{"compound": "orthorhombic strontium zinc oxide", "space_group": "Pmc2₁", "method": "HSE06", "computed direct band gap [eV]": 3.05, "calculated density [g/cm3]": 5.21, "E_compound − E_competing phases [meV atom⁻¹]": 48, "experimental value": "SrZnO2 (Pnma): band gap 3.95 eV (nanostructure, optical absorption edge)"}
{"compound": "tetragonal cesium tetraperoxotantalate", "space_group": "I4̄2m", "method": "HSE06", "computed direct band gap [eV]": 5.58}
{"compound": "C-type lutetium pyrosilicate", "method": "HSE06", "computed direct band gap [eV]": 6.51, "calculated density [g/cm3]": 6.20, "E_compound − E_competing phases [meV atom⁻¹]": -19, "experimental value": "optical gap 7.15 eV (10 K, exciton peak in synchrotron VUV luminescence excitation), density 6.1 g/cm³ (type C (monoclinic), powder, X-ray density)"}
{"compound": "triclinic In₅GeSb₃Te", "space_group": "P1", "method": "HSE06", "computed direct band gap [eV]": 0.39}
{"compound": "ZnInAsTe", "space_group": "R3m", "method": "HSE06", "computed direct band gap [eV]": 0.91, "computed band gap with SOC [eV]": 0.71, "calculated density [g/cm3]": 5.52, "E_compound − E_competing phases [meV atom⁻¹]": 14}
{"compound": "monoclinic As₂P₃Se₉", "space_group": "P2₁/c", "method": "HSE06", "computed direct band gap [eV]": 2.25}
{"compound": "tetragonal Hg₂GeSiP₄", "space_group": "I4̄", "method": "HSE06", "computed direct band gap [eV]": 1.43, "calculated density [g/cm3]": 5.98, "E_compound − E_competing phases [meV atom⁻¹]": 0}
{"compound": "Li8PbO6", "space_group": "R-3", "method": "HSE06", "computed direct band gap [eV]": 4.21}
{"compound": "tetragonal GaAlSb₂", "space_group": "P4̄m2", "method": "HSE06", "computed direct band gap [eV]": 1.22}
{"compound": "monoclinic Ag₂In₂Te₃Se", "space_group": "C2", "method": "HSE06", "computed direct band gap [eV]": 0.95}
{"compound": "cubic Tl₃NbS₄", "space_group": "I4̄3m", "method": "HSE06+D3", "computed direct band gap [eV]": 3.06, "calculated density [g/cm3]": 6.41, "E_compound − E_competing phases [meV atom⁻¹]": 11, "experimental value": "band gap 2.58 eV"}
{"compound": "monoclinic Rb₂Bi₄Se₇", "space_group": "P2₁/m", "method": "HSE06", "computed direct band gap [eV]": 1.19}